* AlNi (C2/m): DFT-PBEsol atomic volume 13 Å³ per atom [expt.: AlNi (Pm-3m): volume = 11.96 Å³/atom (diffraction)]
* CdBe3S3Se (#25): DFT-PBEsol atomic volume 17 Å³ per atom
* ordered MgS0.25Se0.75 (#31): DFT (r2SCAN) atomic volume 25 Å³ per atom
* YB6 (#221), +1% uniaxial strain parallel to [111]: mBEEF atomic volume 10 Å³ per atom
* Pu2O2S (P-3m1), +1.6% uniaxial strain along [0001]: MACE-MPA-0 (machine-learned potential) atomic volume 17 Å³ per atom [expt.: unstrained Pu2O2S (P-3m1): volume = 18.13 Å³/atom (diffraction)]
* HgZn4SeTe4 (#8), at 4.5 GPa: hybrid DFT (HSE06) atomic volume 27 Å³ per atom
* CaPb4S5 (#87): PET-OMat-S (machine-learned potential) atomic volume 26 Å³ per atom
* ordered InSe0.5S0.5 (#11): rev-vdW-DF2 atomic volume 28 Å³ per atom
* Sc2SbO2 (I4/mmm): MACE-MPA-0 (machine-learned potential) atomic volume 17 Å³ per atom
* NbRu7 (#225): DFT-PBEsol atomic volume 14 Å³ per atom
* Heusler CeAu2In: DFT-PBEsol atomic volume 21 Å³ per atom [expt.: volume = 22.28 Å³/atom (diffraction)]
* antifluorite Mg2Ge (Fm-3m): DFT-PBEsol atomic volume 21 Å³ per atom
* BaSc2Te4O12 (#2), -3.6% uniaxial strain parallel to [100]: PET-OMat-S (machine-learned potential) atomic volume 18 Å³ per atom
* ScNbInC (P-3m1): r²SCAN+SOC atomic volume 17 Å³ per atom
* AsS2 (#12): rev-vdW-DF2 atomic volume 21 Å³ per atom
* Zn2Y (#227): DFT-PBEsol atomic volume 18 Å³ per atom